Calculated properties

NbO2 in #14, no spin | r2SCAN | volume: 11.7 Å³ per atom [experiment: NbO2 (I41/a): volume = 11.72 Å³/atom (diffraction)]
Co4NiB in #63 | r2SCAN | volume: 10.0 Å³ per atom
InSb in #164 | r2SCAN+rVV10 | volume: 33.1 Å³ per atom [experiment: InSb (F-43m): volume = 33.85 Å³/atom (diffraction)]
Pb2TcO4 in P42/mbc | r2SCAN | volume: 16.8 Å³ per atom
FrFe2Cl7 in #62 | r2SCAN+U | volume: 29.1 Å³ per atom
BaMgSn2Se6 in #14 | r2SCAN+rVV10 | volume: 30.4 Å³ per atom
AgNbF6 in #225 | r2SCAN | volume: 20.5 Å³ per atom
RhNb2O7 in P21/c | r2SCAN+rVV10 | volume: 11.3 Å³ per atom